Q: What does GGA-PBE give for WMoN2 (P-3m1, no. 164) (+1% (11-20) biaxial strain)?
A: The mean atomic volume is 10.3 A^3/atom.

Q: What does GGA-PBEsol give for GeSiO4 (Cmmm, no. 65) (under uniaxial strain of +2% in the [001] direction, other dimensions fixed) (remark: without LO-TO splitting)?
A: The highest phonon wavenumber at q = 0 (without LO–TO splitting) is 856 cm^-1.

Q: What does LDA give for MnFePd3Ni3 (Pmmm, no. 47) (under uniaxial strain of +2.4% in the [010] direction)?
A: The net magnetization is 1.19 Bohr magnetons per atom.

Q: What does MACE-MPA-0 (machine-learned potential) give for Na3SbSeS3 (R3m) (-2.25% biaxial strain in the (0001) plane)?
A: The energy relative to the unstrained structure is 1.234 meV per atom and the direction-averaged in-plane stress σip (positive for tension) is -0.416 GPa.

Q: What does PET-OMAD-S (machine-learned potential) give for BAlSb2 (P3m1, no. 156)?
A: The mean atomic volume is 23.1 A^3/atom.

Task: estimate the GGA-PBE result for TiTaCSi (R3m) (at 1.5 GPa).
Answer: average DOS within approximately ±0.2 eV of the Fermi level 0.581 states/eV per atom and ⟨vF⟩ 4.396 10⁵ m/s

Task: estimate the GGA-PBEsol result for PbSiGe2 (P-4m2, no. 115) (shear strain of +1.5% between the [100] and [001] directions).
Answer: average DOS within approximately ±0.2 eV of the Fermi level 0.091 states/eV per atom, energy relative to the unstrained structure 0.638 meV per atom and τ 0.532 GPa

Q: What does PBE+D3(BJ) give for Ti2Se3Te (P3m1, no. 156)?
A: The formation energy from the elements is -0.89 eV per atom.

Q: What does GGA-PBE give for Sn2Ge7C3 (P3m1, no. 156)?
A: The average DOS within approximately ±0.4 eV of the Fermi level is 0.277 states/eV per atom.

Task: estimate the GGA-PBE result for W (I4/mmm, no. 139).
Answer: average DOS within approximately ±0.4 eV of the Fermi level 0.732 states/eV per atom and largest normal-mode wavenumber at the simulation cell's Brillouin-zone center 219.7 cm^-1

Q: What does GGA-PBEsol give for Al2TaNbO8 (Cm, no. 8)?
A: The min. Ta–1NN distance is 1.815 Å and the longest Ta–neighbour distance in the first coordination sphere is 2.258 Å.

Q: What does GGA-PBEsol give for K3Cl2Br (P-6m2, no. 187) (ordered P-6m2 structure with 25% unlike-atom pairs) (remark: doubtful: it includes the strain energy of another functional's geometry)?
A: The formation energy from the elements is -1.90 eV per atom.

Q: What does GGA-PBE give for a free-standing 2D crystal of GeSe?
A: The lowest zone-center optical phonon frequency (negative if imaginary) is 73.73 cm^-1.

Task: estimate the SevenNet-l3i5 (machine-learned potential) result for AlInGaN3 (I4mm).
Answer: formation energy from the elements -0.23 eV per atom

Task: estimate the GGA-PBEsol result for AlAg (R-3m).
Answer: average DOS within approximately ±0.2 eV of the Fermi level 0.333 states/eV per atom, ⟨vF⟩ 9.796 10⁵ m/s, direction-averaged Drude plasma frequency 8.102 eV, free-carrier plasma energy in the ab plane 8.554 eV, c-axis Drude plasma frequency 7.111 eV and mean ρ0 × λ over crystal directions 8.431 10⁻¹⁶ Ω m²

Q: What does GGA-PBEsol give for PdNi3Si4 (Pm, no. 6) (ε_biax = +1.5% in the (001) plane, all other strains zero)?
A: The average DOS within approximately ±0.2 eV of the Fermi level is 0.266 states/eV per atom, the energy relative to the unstrained structure is 6.860 meV per atom and the direction-averaged in-plane stress σip (positive for tension) is 5.960 GPa.

Task: estimate the GGA-PBE result for In2TeO (Ima2, no. 46).
Answer: mh* (harmonic average over directions) 0.615 m₀

Task: estimate the GGA-PBE result for InGa2P3 (P3m1, no. 156).
Answer: bulk modulus B0 69 GPa

Q: What does PBE+D3(BJ) give for InTe (P-6m2, no. 187) (-0.75% (0001) biaxial strain)?
A: The mean atomic volume is 34.4 A^3/atom.
In experiments on unstrained InTe (Fm-3m), the volume is 29.22 Å³/atom (diffraction).

Task: estimate the GGA-PBEsol result for BaSrTi2O6 (R3m, no. 160) (-1% (0001) biaxial strain).
Answer: perpendicular strain ε⊥ along the (0001) normal 0.462 %

Q: What does rev-vdW-DF2 give for demicheleite-(I) (BiSI) (Pnma) (-4.5% uniaxial strain along [100])?
A: The mh* (harmonic average over directions) is 1.366 m₀, the energy relative to the unstrained structure is 6.806 meV per atom and the uniaxial normal stress (compression negative) is -1.515 GPa.

Q: What does PET-OMat-S (machine-learned potential) give for Ir3Pd (Pm-3m, no. 221)?
A: The longitudinal sound velocity vl (polycrystalline) is 4.848 km/s, the polycrystalline transverse sound velocity is 2.552 km/s and the Debye characteristic temperature from elastic data is 347.0 K.

Task: estimate the PBE0@PBE result for Mg2Pt3O8 (R-3m, no. 166) (+3% (10-10) biaxial strain).
Answer: calculated minimum direct energy gap 4.239 eV

Task: estimate the LDA result for Sc2InN3 (C2/m, no. 12).
Answer: formation energy from the elements -1.52 eV per atom

Q: What does GGA-PBE give for MoReS3Se (P3m1, no. 156) (+3.6% (0001) biaxial strain) (remark: doubtful)?
A: The average DOS within approximately ±0.4 eV of the Fermi level is 0.468 states/eV per atom and the spin polarization ratio near the Fermi energy is 17.37 %.

Q: What does GGA-PBE give for RhCuAl2 (P4/mmm, no. 123)?
A: The mean ρ0 × λ over crystal directions is 11.46 10⁻¹⁶ Ω m², the basal-plane resistivity scaling figure of merit (ρ0λ) is 15.09 10⁻¹⁶ Ω m², the product of resistivity and electron mean free path along the c direction is 7.741 10⁻¹⁶ Ω m², the Voigt-Reuss-Hill Poisson ratio ν_VRH is 0.312, the longitudinal sound velocity vl (polycrystalline) is 5.926 km/s and the polycrystalline transverse sound velocity is 3.099 km/s.

Task: estimate the MACE-MPA-0 (machine-learned potential) result for PbLa2TiO6 (R-3, no. 148).
Answer: c44 30.27 GPa, Voigt-Reuss-Hill Poisson ratio ν_VRH 0.322, longitudinal sound velocity vl (polycrystalline) 4.678 km/s, polycrystalline transverse sound velocity 2.399 km/s and Debye characteristic temperature from elastic data 321.9 K

Task: estimate the PBE+D3 result for GeSiCSn (Pmm2) (at 16 GPa).
Answer: average DOS within approximately ±0.2 eV of the Fermi level 0.222 states/eV per atom and ⟨vF⟩ 9.320 10⁵ m/s

Task: estimate the GGA-PBE result for Mg2ScGa3O8 (Cm, no. 8) (-1.5% (001) biaxial strain) (remark: doubtful).
Answer: mh* (harmonic average over directions) 1.957 m₀

Task: estimate the PET-OMat-S (machine-learned potential) result for AgCuAs2Se2 (Pmn21).
Answer: bulk modulus B0 51 GPa

Q: What does rSCAN give for AgPt2BiO4 (I4/mmm, no. 139)?
A: The calculated energy gap is 0.00 eV.

Q: What does GGA-PBEsol give for Ti2C (R-3m, no. 166)?
A: The a is 3.054 Å, the cell parameter along the c axis is 14.30 Å, the volumetric mass density is 4.646 g cm⁻³, the average distance from each atom to its closest neighbor is 2.098 Å, the min. Ti–1NN distance is 2.098 Å and the longest Ti–neighbour distance in the first coordination sphere is 2.098 Å.